Mg3BN3 in P63/mmc, +0.75% biaxial strain in the (0001) plane by rev-vdW-DF2 → V/N 12.9 Å^3/atom [experiment: unstrained Mg3BN3 (P63/mmc): volume 12.46 Å³/atom (diffraction)]
LiMg2Hf3Ir6 in Immm, orthorhombic by DFT-PBEsol (remark: without LO-TO splitting) → highest optical phonon frequency at Γ 415 1/cm
Al2ZrN2 in R-3m, rhombohedral by r2SCAN+rVV10 (remark: doubtful: it includes the strain energy of another functional's geometry) → formation energy -1.22 eV atom⁻¹
BaPtF6 (barium hexafluoroplatinate) in R-3m, rhombohedral by optPBE-vdW → V/N 15.2 Å^3/atom
Hf2AlC MAX phase by DFT-HSE06 → average DOS within approximately ±0.2 eV of the Fermi level 0.229 states/eV per atom
Mg2PdIn in P4/mmm, tetragonal by PET-OMat-S (machine-learned potential) → bulk modulus B 62 GPa
AgGePSe in R3m, rhombohedral by WC → average DOS within approximately ±0.2 eV of the Fermi level 0.210 states/eV per atom, average v_F 3.618 10⁵ m/s
GeO2 in Pa-3 by RPA@r2SCAN → formation energy -1.65 eV atom⁻¹ [experiment: GeO2 (quartz type, P3121): formation enthalpy -131.7 kcal/mol]
CrFe4Pd in F-43m, cubic by DFT-r2SCAN → V/N 13.4 Å^3/atom
ordered Bi2AsSe1.5S0.5 in Cm, monoclinic by evGW@r2SCAN (remark: doubtful: the step to a band edge, which was taken from another method's bands, may not hold here) → calculated energy gap 0.61 eV
RbNa2As in R-3m, rhombohedral by DFT-PBEsol → shear modulus (VRH average) 9.87 GPa, Hill-averaged Young's modulus 23.51 GPa, single-crystal elastic constant C11 50.01 GPa, single-crystal elastic constant C12 12.62 GPa, single-crystal elastic constant C13 4.66 GPa, single-crystal elastic constant C33 8.97 GPa
half-Heusler YPdSb, -3.6% biaxial strain in the (001) plane by B3LYP → calculated energy gap 0.78 eV
AgTaNbMo3 in Cmm2, orthorhombic by DFT-PBEsol → minimum optical phonon frequency ω_min at the Γ point (imaginary modes negative) 23.86 1/cm, electron-phonon mass enhancement parameter λ 0.949, electron mean free path at room temperature 5.096 nm
HfNb3Ti2N6 in P3m1, trigonal by PET-OMAD-S (machine-learned potential) → bulk modulus B 270 GPa
PdGe2 in Pnnm, orthorhombic by DFT-r2SCAN → V/N 17.6 Å^3/atom
CdS (cadmium sulfide) in P63mc, hexagonal by DFT-PBEsol → minimum optical phonon frequency ω_min at the Γ point (imaginary modes negative) 10.76 1/cm
Hf4O2AsTe in P-6m2, hexagonal by optB88-vdW → formation energy -1.46 eV atom⁻¹
Ca2MgNP in P4/mmm by DFT-PBEsol → shear modulus (VRH average) 62.24 GPa, Hill-averaged Young's modulus 146.5 GPa, single-crystal elastic constant C11 167.9 GPa, single-crystal elastic constant C12 17.54 GPa, single-crystal elastic constant C13 33.35 GPa, single-crystal elastic constant C33 178.2 GPa
NbMo3S8 in R3m, rhombohedral by rMS-RPBEl (remark: doubtful: it includes the strain energy of another functional's geometry) → energy of mixing ΔE_mix (reference states: MoS2 and NbS2, both in space group R3m) 9.731 meV atom⁻¹
Mn3Sn in Pm-3m by AM05 (remark: not the ground state; doubtful: it includes the strain energy of another functional's geometry) → formation energy 0.41 eV atom⁻¹
YPd2B2C in I4/mmm by DFT-r2SCAN → average DOS within approximately ±0.2 eV of the Fermi level 0.447 states/eV per atom, direction-averaged ω_p 5.011 eV, intraband plasma frequency ω_p (E ∥ ab) 4.907 eV, Drude plasma frequency for light polarized along c 5.215 eV, product of resistivity and electron mean free path, averaged over directions 10.76 10⁻¹⁶ Ω m², resistivity–mean free path product in the basal plane 10.99 10⁻¹⁶ Ω m²
MgIr2Ga in P4/mmm, tetragonal by DFT-HSE06 → minimum optical phonon frequency ω_min at the Γ point (imaginary modes negative) 101.1 1/cm
Lu3Zn2Ga in P4/mmm, tetragonal, on the lattice of Y3Zn2Ga by DFT-r2SCAN → ρ_0λ along c 15.64 10⁻¹⁶ Ω m²
RuB in Immm by DFT-HSE06 → average DOS within approximately ±0.2 eV of the Fermi level 0.235 states/eV per atom, average v_F 7.864 10⁵ m/s
TiTa2SiC4 in P3m1, trigonal by HSEsol → single-crystal elastic constant C33 374.8 GPa, single-crystal elastic constant C44 61.21 GPa, Poisson's ratio (Voigt–Reuss–Hill average) 0.321, v_L (polycrystal) 6.445 km s⁻¹, isotropic aggregate V_S 3.309 km s⁻¹, elastic Debye temperature θ_D 474.8 K
Ti4V2CN5 in P3m1, trigonal by SCAN → average DOS within approximately ±0.4 eV of the Fermi level 0.420 states/eV per atom
AlPO4 (aluminum phosphate) in P2/c, monoclinic by DFT-HSE06 → calculated smallest direct gap 7.517 eV
Pb3Cd2S3Te2 in R3m by DFT-r2SCAN → V/N 27.0 Å^3/atom
LaCuO2 in P63/mmc, hexagonal by HISS → calculated energy gap 4.38 eV
Na2PbCl6 in P-3m1 by DFT-HSE06 (remark: doubtful: two programs disagree under PBEsol) → V/N 34.7 Å^3/atom
Zn3Al in C2/m, +2% biaxial strain in the (010) plane, other dimensions held by DFT-r2SCAN → average DOS within approximately ±0.2 eV of the Fermi level 0.281 states/eV per atom, average v_F 13.90 10⁵ m/s, average of the two in-plane principal stresses (tension taken as positive) 3.903 GPa
K3RbBeSb2 in R3m, rhombohedral by LDA+SOC → electron band mass 0.24 m_0